Q: What does PBEsol give for AlCuCoIr (#216)?
A: The volume is 12.2 Å³ per atom.

Q: What does PET-MAD-S 1.6 (machine-learned potential) give for HfWN2 (P-6m2)?
A: The volume is 12.5 Å³ per atom.

Q: What does r2SCAN give for InP (indium(III) phosphide) ((110) biaxial strain, ε = -1.5%)?
A: The volume is 25.2 Å³ per atom.
In experiments on unstrained InP (F-43m), the volume is 25.27 Å³/atom (diffraction).

Q: What does SevenNet-l3i5 (machine-learned potential) give for In₃Ir₂Ti₃ (#189)?
A: The volume is 18.0 Å³ per atom.

Task: estimate the PBEsol result for wolframite-type ScNbO4 (P2/c) (+2% biaxial strain in the (001) plane).
Answer: volume 11.8 Å³ per atom

Q: What does PBEsol give for Ga₄N₃As (#8)?
A: The volume is 13.8 Å³ per atom.

Q: What does PBEsol give for Ca2Pd2Ag (C2/m)?
A: The volume is 21.2 Å³ per atom.

Q: What does HSE06 give for PtRuTiHfSb₂ (#9)?
A: The volume is 19.9 Å³ per atom.

Task: estimate the r2SCAN result for GaAl₂BaSi (#107).
Answer: volume 22.0 Å³ per atom

Q: What does LDA give for InAlP2 (Pmm2)?
A: The volume is 22.2 Å³ per atom.

Task: estimate the PBEsol result for GaAs (gallium(III) arsenide).
Answer: volume 22.7 Å³ per atom
As measured, it has a volume of 22.59 Å³/atom (diffraction).

Task: estimate the MACE-MPA-0 (machine-learned potential) result for AuNi (#166).
Answer: volume 14.8 Å³ per atom

Task: estimate the PBEsol result for Cu3Au-type Pt₃Ti (uniaxially strained by -1% along [111]).
Answer: volume 14.8 Å³ per atom
When unstrained Pt3Ti (Pm-3m) is measured, the volume is 14.80 Å³/atom (diffraction).

Q: What does PET-OMAD-S (machine-learned potential) give for InPd₂Ti (#123)?
A: The volume is 16.4 Å³ per atom.

Q: What does optB86b-vdW give for AuPtTi₂ (#123)?
A: The volume is 15.8 Å³ per atom.

Task: estimate the optB88-vdW result for ordered Mg₀.₅Zn₀.₅O (#123) (3/3 superlattice).
Answer: volume 9.9 Å³ per atom

Task: estimate the MEAM (force field) result for NiCo₄ (#71) ((100) biaxial strain, ε = +1.2%).
Answer: volume 11.2 Å³ per atom

Task: estimate the PET-OMat-S+D3(BJ) (machine-learned potential) result for hexagonal Al₄SiC₄ (uniaxially strained by +1% along [11̄00]).
Answer: volume 11.2 Å³ per atom
When unstrained Al4SiC4 (P63mc) is measured, the volume is 11.20 Å³/atom (298 K, diffraction).

Task: estimate the r2SCAN result for Zn₂AgMg (#65).
Answer: volume 16.4 Å³ per atom

Task: estimate the HSE06 result for B1 scandium monoselenide ((001) biaxial strain, ε = -2%).
Answer: volume 19.4 Å³ per atom
In experiments on unstrained ScSe (Fm-3m), the volume is 20.09 Å³/atom (diffraction).

Q: What does r2SCAN give for CaAlGaSe4 (Ama2)?
A: The volume is 25.4 Å³ per atom.

Q: What does PET-MAD-S 1.6 (machine-learned potential) give for Mg2Y2AgAu3 (I4mm)?
A: The volume is 20.7 Å³ per atom.

Task: estimate the PBEsol result for V5Al (Cmmm) (at 15 GPa).
Answer: volume 12.4 Å³ per atom

Q: What does HSE06+D3 give for ordered ScBr₂I₀.₅Cl₀.₅ (#8)?
A: The volume is 32.7 Å³ per atom.